Simulation summary

PBEsol predicts that orthorhombic Ti3IrPd2Ge2Si in Amm2, no. 38 has a spectral reflectance at 589 nm of 50.41 %, a n at 589 nm of 3.555, an Im(ñ) at 589 nm of 2.815, a n at 193 nm of 1.658 and an Im(ñ) at 193 nm of 2.124.
LDA gives 3R-WS2 in R3m, no. 160 a harmonic mean of the directional hole effective masses of 0.731 m_e. When WS2 (single layer, P63/mmc) is measured, the hole mass is 0.4 m_e (monolayer, film, 110 K, ARPES).
r²SCAN predicts that Ca4SbAsBr2 in I-4m2 has a harmonic mean of the directional hole effective masses of 0.636 m_e, a VRH shear modulus G of 19.85 GPa, a VRH-averaged elastic modulus E of 49.01 GPa, a C11 of 82.89 GPa and a C12 of 25.93 GPa.
HSE06 predicts that monoclinic Pd8SbP2 in C2/m, no. 12 (+1.5% biaxial strain parallel to (100)) has a theoretical band gap of 0.0 eV.
r2SCAN+rVV10 predicts that trigonal VPt2SSe5 in P3m1, no. 156 (FM state) (remark: doubtful: it includes the strain energy of another functional's geometry) has a formation energy of -0.6 eV per atom.
B3LYP predicts that SrBiO3 in P21/c has a theoretical smallest direct gap of 2.675 eV.
HSE06 gives rhombohedral NaLaIn2I6 in R3, no. 146 a theoretical smallest direct gap of 3.523 eV and a harmonic mean of the directional hole effective masses of 1.191 m_e.
PET-OMAD-S (machine-learned potential) gives orthorhombic ordered Sn0.4Ge0.6S in Immm, no. 71 a lowest optical phonon frequency at Γ (imaginary shown as negative) of -101.7 1/cm.
HSE06 predicts that tetragonal TiCo2Sn in P4/mmm, no. 123 (+0.5% biaxial strain parallel to (001)) (remark: doubtful) has a density of states N(E) averaged over approximately E_F ± 0.2 eV of 0.146 states/eV per atom, a spin polarisation near the Fermi level of 59.23 % and a maximum local spin moment of 1.547 μ_B. Experiment gives unstrained TiCo2Sn (Fm-3m) an ordered moment of 1.03 μB (for Co, Moment per Co).
HSE06 gives monoclinic Hf2TiSi2 in C2/m, no. 12 a formation energy of -0.7 eV per atom.
r2SCAN+D3(BJ) gives triclinic C28H30O2S2 in P-1, no. 2 (at 4 GPa) a V/N of 8 Å3/atom. In the lab, C28H30O2S2 (P-1) at ambient pressure shows a volume of 9.95 Å³/atom (293 K, diffraction).
SevenNet-l3i5 (machine-learned potential) gives monoclinic CdZn4SeTe4 in Cm, no. 8 a V/N of 30 Å3/atom.
PET-MAD-S 1.6 (machine-learned potential) predicts that monoclinic SrCaMg4O6 in C2/m, no. 12 has a V/N of 12 Å3/atom.
vdW-DF2 gives Pb3Sn2HgS6 in C2/m a formation energy of -0.6 eV per atom.
r2SCAN+D3(BJ) predicts that trigonal Hf2Sn3S2Se8 in P3m1, no. 156 (+4.5% equibiaxial strain in (0001), other strain components zero) has a theoretical smallest direct gap of 1.123 eV.
PBEsol predicts that tetragonal ScFe2Ga4 in I4/mmm, no. 139 (at 2 GPa) has a ΔV/V of -1.504 %.